Simulation summary

Task: estimate the rVV10 result for triclinic Al2AgCuC2O2Cl8 (No. 1) (+0.75% strain applied along the [010] axis) (remark: without LO-TO splitting).
Answer: highest Γ-point phonon frequency 2111 cm^-1

Task: estimate the r2SCAN+D3(BJ) result for triclinic MgAgKSeS (No. 2) (remark: doubtful).
Answer: harmonic mean of the directional hole effective masses 0.716 mₑ

Task: estimate the MACE-MPA-0 (machine-learned potential) result for HfNbCr4 (F-43m) (-1.5% biaxial strain in the (110) plane).
Answer: V/N 14 Å^3/atom

Task: estimate the DFT-HSE06 result for MgV3N (Pm-3m).
Answer: D(E) averaged from about 0.2 eV below to about 0.2 eV above EF 0.966 states/eV per atom

Task: estimate the DFT-PBEsol result for CePdGa6 (P4/mmm).
Answer: net spin moment 0.0 μB per atom
When it is measured, the saturation moment per atom is 0.1375 μB (layered tetragonal, single crystal, in a saturating field, 2 K, SQUID magnetization).

Q: What does DFT-PBEsol give for tetragonal ScBaSe2F (No. 123)?
A: The Debye characteristic temperature from elastic data is 328.1 K.

Q: What does QSGW give for ZnHfN2 (I-42d) (+1.6% biaxial strain in the (001) plane)?
A: The calculated Eg^dir is 4.387 eV.

Task: estimate the DFT-PBEsol result for monoclinic Al2GeSi (No. 8).
Answer: E_f 0.1 eV per atom